At the PBEsol level, HfCo2B2 in I4/mmm shows a cell volume per atom of 9.9 Å3/atom.

According to mBEEF, scheelite-type lead(II) molybdate has a cell volume per atom of 15.4 Å3/atom. As measured, it has a volume of 14.88 Å³/atom (diffraction).

At the MACE-MPA-0 (machine-learned potential) level, TiZrHf2N4 in C2/m shows a cell volume per atom of 11.4 Å3/atom.

At the MACE-MPA-0 (machine-learned potential) level, Cu3TiO4 in Cm shows a cell volume per atom of 13.2 Å3/atom.

At the MACE-MPA-0 (machine-learned potential) level, FeCo2Si in Fm-3m shows a cell volume per atom of 11.1 Å3/atom.

According to rVV10, TiZr2S2Se4 in C2/m has a cell volume per atom of 24.0 Å3/atom.

At the PET-MAD-S 1.6 (machine-learned potential) level, Cs2MgPbAs2 in P-4m2 shows a cell volume per atom of 34.7 Å3/atom.

At the r²SCAN level, CuNi3Mg4 in C2/m shows a cell volume per atom of 14.1 Å3/atom.

According to SevenNet-0 (machine-learned potential), VWO4 in Pmn21 (remark: doubtful: it relaxed to a cell whose proportions differ from the given one's by over 8%) has a cell volume per atom of 11.6 Å3/atom.

According to MACE-MPA-0 (machine-learned potential), cubic palladium disulfide has a cell volume per atom of 17.4 Å3/atom. Measurements on PdS2 (Pbca) find a volume of 18.99 Å³/atom (diffraction).

At the PBEsol level, Ga4PBiSb2 in P-42m shows a cell volume per atom of 26.9 Å3/atom.

At the PBEsol level, InAgSr6 in Fmmm (remark: doubtful: it relaxed to a cell whose proportions differ from the given one's by over 8%) shows a cell volume per atom of 41.1 Å3/atom.